Calculated properties

[r²SCAN] orthorhombic Sr5Sn2Ge in No. 57: volume = 36 Å³/atom
[r²SCAN] NbIrCu in Pnma, (001) surface: work function = 4.8 eV
[r²SCAN] hexagonal Sc2HfSi in No. 194: energy of formation = -0.2 eV/atom
[r²SCAN] Re3OsN in Pmma: shear modulus = 239 GPa, Young's modulus = 601 GPa
[r²SCAN] cubic Cu2O in No. 227: volume = 24 Å³/atom; vs measured: Cu2O (Pn-3m): volume = 12.97 Å³/atom (diffraction)
[r²SCAN+rVV10] tetragonal Cu2Mn3GaO8 in No. 96 (remark: the magnetic order is undecided): largest atomic moment = 3.35 μB, magnetisation = 0.00 T, lead of parallel spins over the best other order = -12 meV per magnetic atom
[r²SCAN+D4] cubic LiCdBi in No. 216: volume = 27 Å³/atom
[r²SCAN] PtBe in P213: energy of formation = -0.7 eV/atom
[r²SCAN+rVV10] monoclinic Ba2MnAuTe2F3 in No. 12: bulk modulus = 34 GPa
[r²SCAN+rVV10] monoclinic In2Te3 in No. 9: density = 5.66 g/cm³, energy above competing phases = -7 meV/atom, cohesive energy = 2.98 eV/atom; vs measured: In2Te3 (F-43m): cohesive energy = 2.72 eV per atom (heats of formation); In2Te3 (α, ordered-vacancy zincblende type, F-43m): density = 5.79 g/cm³ (probably mixture of two ordered phases)
[r²SCAN+rVV10] NdTiTe3 in Pnma, no spin: volume = 27 Å³/atom
[r²SCAN+rVV10] orthorhombic HfGeAs2 in No. 36: net moment = 0.0 μB/atom
[r²SCAN] tetragonal Pd7RhSe4S4 in No. 81: largest atomic moment = 0.64 μB, magnetisation = 0.00 T, lead of parallel spins over the best other order = -14 meV per magnetic atom
[r²SCAN] hexagonal LuScVFe3 in No. 186: lowest optical vibration at Γ = 76 cm⁻¹, highest vibration at Γ, without the longitudinal shift = 266 cm⁻¹
[r²SCAN] Zr2MoO6 in P21/c (remark: the magnetic order is undecided): largest atomic moment = 1.09 μB, magnetisation = 0.21 T, size of the spin polarisation at Fermi level = 100 %, lead of parallel spins over the best other order = 0.4 meV per magnetic atom
[r²SCAN+U] monoclinic K2Fe2VO5(PO4) in No. 12: theoretical band gap = 2.1 eV
[r²SCAN+U] tetragonal spinel Cu2GeO4: largest atomic moment = 0.73 μB, magnetisation = 0.00 T, lead of parallel spins over the best other order = -5 meV per magnetic atom; vs measured: ordered moment = 0.89 μB (for Cu, 2 K, neutron powder diffraction)
[r²SCAN] cubic Y2MoN4 in No. 227: net moment = 0.0 μB/atom
[r²SCAN] orthorhombic Y5B2 in No. 65: density = 4.49 g/cm³, energy above competing phases = 33 meV/atom, cohesive energy = 4.95 eV/atom, states at Fermi level = 0.60 per eV per atom
[r²SCAN] monoclinic La3B2 in No. 11: net moment = 0.0 μB/atom
[r²SCAN] YMo5 in Cmcm: density = 8.54 g/cm³, energy above competing phases = 93 meV/atom, cohesive energy = 5.29 eV/atom, states at Fermi level = 0.68 per eV per atom
[r²SCAN+rVV10] IrP2O5 in Cmcm: energy of formation = -1.5 eV/atom
[r²SCAN] monoclinic Y2TiO5 in No. 12, no spin: volume = 13 Å³/atom
[r²SCAN+U+rVV10] monoclinic Co2HfSnO6 in No. 7: volume = 11 Å³/atom